YCuSnSe2S (Cmcm) was studied in DFT-r2SCAN, where its volume equals 22.6 Å^3/atom.

Tl2Ni3Se4 (Fmmm) was studied in DFT-r2SCAN, where its volume equals 22.7 Å^3/atom.

Within DFT-r2SCAN, Ca3Mg9Zn2 (Immm) is found to have a volume of 25.1 Å^3/atom.

Within DFT-r2SCAN, Ba2BeO3 (Cmce) is found to have a volume of 15.6 Å^3/atom.

Within r²SCAN+rVV10, Nd2Br5 (P21/m) is found to have a volume of 30.6 Å^3/atom.

Within r²SCAN+rVV10, RuC4O4 (Ibam) is found to have a volume of 15.0 Å^3/atom. Experiment gives RuC4O4 (P21/c) a volume of 15.31 Å³/atom (100 K, diffraction).

Within DFT-r2SCAN, Mn2Pt3Zn (P4/mmm) is found to have a volume of 14.5 Å^3/atom.

Within DFT-r2SCAN, WMnPd14 (P4/mmm) is found to have a volume of 14.9 Å^3/atom.

Within r²SCAN+rVV10, C18H4F10N2O (P1) is found to have a volume of 11.0 Å^3/atom. When C18H4F10N2O (P1) is measured, the volume is 12.02 Å³/atom (293 K, diffraction).

Within r²SCAN+rVV10, C30H22N6 (P-1) is found to have a volume of 10.0 Å^3/atom.

Within DFT-r2SCAN, Ca2CuAuAs2 (P-6m2) is found to have a volume of 21.2 Å^3/atom.

C12H16F4O4 (P-1) was studied in r²SCAN+rVV10, where its volume equals 8.3 Å^3/atom. In the lab, it shows a volume of 9.14 Å³/atom (291 K, diffraction).

Within DFT-r2SCAN, Fe2Ga (P-62m) is found to have a volume of 12.6 Å^3/atom.

Within r²SCAN+rVV10, SnTe (P63/mmc) is found to have a volume of 32.2 Å^3/atom. Measurements on SnTe (Fm-3m) find a volume of 31.11 Å³/atom (diffraction).

La2CuGa (P4/mmm) was studied in DFT-r2SCAN, where its volume equals 25.6 Å^3/atom.

Zn2Al (I4/mmm) was studied in DFT-r2SCAN, where its volume equals 15.0 Å^3/atom.